First-principles data

Formula & Symmetry & Method & Remark & Theoretical band gap [eV] & observed \\
\hline
orthorhombic BaFe₂O₄ & Cmc2₁ & DFT-HSE06 & - & 4.69 & - \\
tetragonal Cd₅TeSe₄ & I4̄ & DFT-HSE06 & - & 1.45 & CdSe0.8Te0.2 (alloy, P63mc): band gap 1.56 eV (film, optical absorption) \\
orthorhombic K₂MoS₄ & Pnma & DFT-HSE06 & - & 2.09 & - \\
CuMnO2 & C2/m & DFT-HSE06 & - & 2.03 & - \\
tetragonal MgGaAlS₄ & I4̄ & DFT-r2SCAN & - & 3.65 & - \\
monoclinic BiInSe₃ & P2₁/m & DFT-HSE06 & - & 1.35 & BiInSe3 (alloy, R-3m): band gap 0.85 eV (film, optical) \\
C-type Pm₂O₃ & - & DFT-r2SCAN & 4f levels left out & 4.22 & - \\
hexagonal Sc₂O₂S & P6₃/mmc & r2SCAN+rVV10 & - & 2.35 & - \\
orthorhombic Dy₃GaS₆ & Cmc2₁ & DFT-HSE06 & 4f levels left out & 2.99 & band gap 2.8 eV (powder, optical absorption edge) \\
monoclinic CdZr(PO₄)₂ & C2/m & DFT-HSE06 & - & 5.55 & - \\
TmAu3Al7 & R-3c & DFT-r2SCAN & 4f levels left out & 0.00 & - \\
orthorhombic Al₅Sb₃Te₃ & Pmm2 & GW (G0W0@HSE06) & - & 2.03 & - \\